Calculated properties

formula  space group  method  result  measured
Cu5Zn2Ge  No. 139  r²SCAN with the coupling to phonons  Sommerfeld coefficient γ in r2SCAN 6.15 mJ/(mol K²)  -
Cs2KTa(O2)4  No. 121  DFT-r2SCAN  energy of formation -1.55 eV/atom  -
In3GaP4  No. 215  DFT-r2SCAN  lattice thermal conductivity along a at 300 K by the Boltzmann equation in r2SCAN 48.95 W/(m K); lattice thermal conductivity along b at 300 K by the Boltzmann equation in r2SCAN 48.95 W/(m K); lattice thermal conductivity along c at 300 K by the Boltzmann equation in r2SCAN 48.95 W/(m K); free path beyond which half of the heat is carried at 300 K by the Boltzmann equation in r2SCAN 520.4 nm; mean lattice thermal conductivity with one isotope of each element at 300 K by the Boltzmann equation in r2SCAN 49.73 W/(m K); share of the heat-carrying phonons' scattering that is by four-phonon collisions at 300 K by the Boltzmann equation in r2SCAN 26.0 %  -
BaCu2S2  No. 141  DFT-r2SCAN  energy of formation -1.08 eV/atom  -
Cd2Sn2As3P  No. 5  HSEsol  volume 26.8 Å³/atom  -
Ba4Hf3O10  No. 139  DFT-r2SCAN  electronic permittivity 4.21; lowest optical vibration at Γ 52 cm⁻¹; highest vibration at Γ, with the longitudinal shift 710 cm⁻¹  -
β-Mn2V2O7  C2/m  r²SCAN+U  volume 12.7 Å³/atom  volume 12.85 Å³/atom (diffraction)
SnTaO3  No. 5  DFT-r2SCAN  free path beyond which half of the heat is carried at 300 K by the Boltzmann equation in r2SCAN 17.6 nm; share of the heat-carrying phonons' scattering that is by four-phonon collisions at 300 K by the Boltzmann equation in r2SCAN 14.0 %; rise in the lattice thermal conductivity in r2SCAN at 300 K with one isotope of each element 0.51 %  -
InAl2P3  No. 9  DFT-r2SCAN  electronic permittivity by r2SCAN 8.00  -
TlPd2Te3  No. 164  DFT-r2SCAN  shear modulus 14 GPa; Young's modulus 35 GPa  -
RbTlSiS3  No. 12  G0W0 with spin-orbit coupling  computed band gap 3.92 eV  -
Bi2InS4  No. 166  r²SCAN+rVV10  density 6.26 g/cm³; energy above competing phases 125 meV/atom; cohesive energy 3.29 eV/atom; states at Fermi level 0.67 per eV per atom  -